Task: estimate the HSE06+D3 result for triclinic C$_{10}$H$_{6}$Te$_{2}$ (P-1).
Answer: theoretical smallest direct gap 2.912 eV and hole mass (harmonic mean over directions) 2.228 m_e

Q: What does SCAN0 give for NiAs-type MgTe (P63/mmc)?
A: The theoretical smallest direct gap is 3.869 eV.
Experiment gives MgTe (F-43m) a band gap of 3.5 eV (quoted in the Experimental column of Table 1).

Q: What does TASK give for orthorhombic Sb$_{2}$TeO$_{6}$ (Aea2)?
A: The theoretical smallest direct gap is 1.306 eV.

Q: What does DFT-HSE06 give for BaAl2ZrO6 (P21/c) (at 5 GPa)?
A: The theoretical smallest direct gap is 5.732 eV.